Computed values

TiSiC₂ (R3m), +0.8% uniaxial strain along [11-20] | MACE-MPA-0 (machine-learned potential) | volume: 12 Å^3/atom
manganese ditelluride (Fd-3m) | r²SCAN | N(E) within ~0.4 eV of EF: 0.375 states/eV per atom | spin polarization around the Fermi energy: 58.72 % | largest single-site spin moment (m_max): 3.570 μB [measured: MnTe2 (pyrite, Pa-3): ordered moment 5 μB (for Mn)]
SrAgN (P4₂/mmc) | GGA-PBE | volume: 20 Å^3/atom
CoPd2Ni (Cm) | EAM (force field) | volume: 13 Å^3/atom
Cr₃Zn₂SbO₈ (C2/m) | r²SCAN | largest single-site spin moment (m_max): 2.860 μB
V₂Nb₂TaN₅ (R3m), at 2 GPa | GGA-PBE | N(E) within ~0.2 eV of EF: 0.637 states/eV per atom
GeSn₂N₄ (I-42d), at 4 GPa | GGA-PBE | a-axis lattice constant: 7.279 Å | lattice parameter c: 6.777 Å | mass per unit volume: 6.771 g cm⁻³ | average nearest-neighbor distance: 1.933 Å | minimum distance from Sn to its nearest neighbors: 2.096 Å | maximum distance from Sn to its first-shell neighbors: 2.136 Å
CdInGaS4 (P222) | r²SCAN | effective mass of electrons: 0.22 m_0
Li8ZrO6 (R-3), +5.4% shear strain between [11-20] and [1-100] | HSE06@PBE | calculated Eg^dir: 7.131 eV
marcasite-type ruthenium diantimonide, -1.5% biaxial strain in the (100) plane | GGA-PBE | wavenumber of the lowest-lying optical phonon at the Brillouin zone centre (negative if imaginary): 81.30 cm-1
Ga₅BP₆ (Cm) | PET-MAD-S 1.6 (machine-learned potential) | elastic-constant Debye temperature TD: 481.5 K
Th₂Ge (I4/mcm) | optB88-vdW | calculated E_gap: 0.0 eV
B-tantalum(V) oxide (C2/c), at 2 GPa | vdW-DF-cx (remark: doubtful) | hole effective mass (harmonic mean over directions): 4.808 m_0
orthorhombic barium plumbate, -1.5% uniaxial strain along [100] | GLLB-SC (remark: doubtful: the differences between the cells may be largely numerical noise or rounding) | hole effective mass (harmonic mean over directions): 0.745 m_0
AlGaO₃ (R32), -2.4% biaxial strain in the (10-10) plane | r²SCAN | E_strain: 15.67 meV/atom | average of the two in-plane principal stresses (tension taken as positive): -11.78 GPa
Co₃Pt₃Fe₂ (P4mm) | GGA-PBE | N(E) within ~0.2 eV of EF: 0.750 states/eV per atom | spin polarization around the Fermi energy: -49.36 % | largest single-site spin moment (m_max): 2.918 μB
NbVS₄, 2D sheet | revPBE | electron work function: 5.8 eV
VBiS₄ (P-6m2) | LDA | N(E) within ~0.2 eV of EF: 0.840 states/eV per atom | spin polarization around the Fermi energy: -21.41 % | largest single-site spin moment (m_max): 0.407 μB
Co₃PtPd₂O₆ (C2/m) | GGA-PBEsol | volume: 10 Å^3/atom
SrScGeH (P-6m2) | LDA | volume: 20 Å^3/atom
In₂ZnAg₂S₅ (P3m1), +3% biaxial strain in the (0001) plane | LDA | N(E) within ~0.4 eV of EF: 0.345 states/eV per atom
ordered InP₀.₇₅Sb₀.₂₅ (P3m1), on the lattice of In4As3Sb | GFN1-xTB (tight binding) | B0: 48 GPa
antiperovskite PtCr₃N, +2.4% biaxial strain in the (111) plane | GGA-PBEsol | volume: 11 Å^3/atom
BAl₂AsSb₂ (P3m1) | PET-OMAD-S (machine-learned potential) | wavenumber of the lowest-lying optical phonon at the Brillouin zone centre (negative if imaginary): 52.14 cm-1
antimony(III) sulfide (C2/m), -4.5% uniaxial strain along [100] | SevenNet-0+D3(BJ) (machine-learned potential) | volume: 23 Å^3/atom [measured: unstrained Sb2S3 (Pnma): volume 24.22 Å³/atom (128 K, diffraction)]
InY₃N₄ (Pm-3m) | LDA | G_VRH: 120.8 GPa | Hill Young's modulus EH: 295.6 GPa | elastic tensor component C11: 346.7 GPa | elastic tensor component C12: 94.01 GPa | elastic tensor component C44: 117.2 GPa
Al5N2P2As (I-4m2) | BLYP | N(E) within ~0.2 eV of EF: 0.040 states/eV per atom
α-germanium(IV) nitride, +1.2% uniaxial strain along [0001] | SevenNet-0 (machine-learned potential) | E_strain: 1.313 meV/atom | uniaxial stress σ (positive in tension): 2.731 GPa
rutile titania (P4₂/mnm), -0.5% biaxial strain in the (001) plane | r²SCAN | calculated E_gap: 2.2 eV [measured: unstrained TiO2 (rutile, P42/mnm): band gap 3.0 eV (bulk)]
monoclinic magnesium tungsten oxide, -1% biaxial strain in the (010) plane | GGA-PBEsol (remark: doubtful) | hole effective mass (harmonic mean over directions): 3.556 m_0
TiCo2Al (P4/mmm), +3% biaxial strain in the (110) plane | GGA-PBE (remark: doubtful) | a-axis lattice constant: 4.128 Å | mass per unit volume: 6.233 g cm⁻³ | minimum distance from Co to its nearest neighbors: 2.557 Å | maximum distance from Co to its first-shell neighbors: 2.557 Å | (110) out-of-plane strain: -2.316 %
NbVSr₂O₆ (P4/mmm), -1.5% biaxial strain in the (001) plane | GGA-PBE | N(E) within ~0.2 eV of EF: 0.308 states/eV per atom | spin polarization around the Fermi energy: 50.26 % | largest single-site spin moment (m_max): 1.167 μB | E_strain: 5.965 meV/atom | average of the two in-plane principal stresses (tension taken as positive): -4.974 GPa